Simulation summary

zircon lutetium orthovanadate by DFT (r2SCAN) => unit-cell edge length a 7.036 angstrom, c lattice constant 6.218 angstrom; vs experiment: a = 7.024, c = 6.229 Å (zircon-type, single crystal, 296 K, single-crystal X-ray diffraction)
monoclinic Tl2Hg3S4 (space group C2/c) by vdW-DF-cx => unit-cell edge length a 11.483 angstrom, lattice constant b 6.731 angstrom, c lattice constant 12.918 angstrom, lattice parameter β 115.27 degrees
ZnWO4 (space group P2/c) by DFT (LDA) => incompressibility 178 GPa; vs experiment: bulk modulus 145 GPa (wolframite, powder, high-pressure x-ray diffraction)
rhombohedral AgBiP2Se6 (space group R-3), on the r2SCAN+rVV10 structure by G0W0 from r2SCAN => calculated smallest direct gap 2.31 eV; vs experiment: smallest direct gap 1.67 eV (at 20 K, by thermoreflectance, on a thin flake)
Ni2SiO4 (space group Fd-3m) by DFT (r2SCAN) => incompressibility 230 GPa; vs experiment: bulk modulus 214 GPa (spinel (γ), 298 K, isothermal, K0' set to 4.0, X-ray diffraction)
monoclinic Gd(NO3)(OH)2 (space group P2_1) by hybrid DFT (HSE06) => unit-cell edge length a 6.411 angstrom, lattice constant b 3.737 angstrom, c lattice constant 7.817 angstrom, lattice parameter β 95.95 degrees
YAP (yttrium orthoaluminate) by hybrid DFT (HSE06) => ε_inf 3.70; vs experiment: electronic permittivity 3.677 (orthorhombic distorted perovskite (Pbnm), single crystal, along a, 300 K, spectroscopic ellipsometry)
orthorhombic Ba2YGaTe5 (space group Cmc2_1), on the r2SCAN+rVV10 structure by G0W0 from PBE => calculated smallest direct gap 1.25 eV; vs experiment: band gap 1.08 eV (powder, diffuse reflectance)